DFT results

orthorhombic WP2, +1% isotropic strain within the (100) plane
functional: PBEsol
remark: without LO-TO splitting
maximum zone-center phonon frequency (no LO-TO splitting): 522 cm-1
observed: unstrained WP2 (Cmc21): highest zone-centre phonon 550 cm⁻¹ (single crystal, Raman scattering)

MoPt2-type WPt2, +1% isotropic strain within the (001) plane
functional: r2SCAN
longest center-to-vertex distance in the Pt coordination polyhedron: 2.824 angstrom
strain perpendicular to the (001) plane: -0.670 %

HfTiGe2C4 (space group P3m1)
functional: r2SCAN
wavenumber of the lowest-lying optical phonon at the Brillouin zone centre (negative if imaginary): 54.43 cm-1
direction-averaged optical dielectric constant: 11.31
long-wavelength refractive index n∞ averaged over polarisation directions: 3.363

TiPdSi (space group F-43m)
functional: PET-OMAD-S (machine-learned potential)
Hill shear modulus: 55.79 GPa
Young's modulus E in the Hill approximation: 149.4 GPa
C11: 204.9 GPa
C12: 129.7 GPa
C44: 72.66 GPa
Poisson's ratio νH in the Hill approximation: 0.339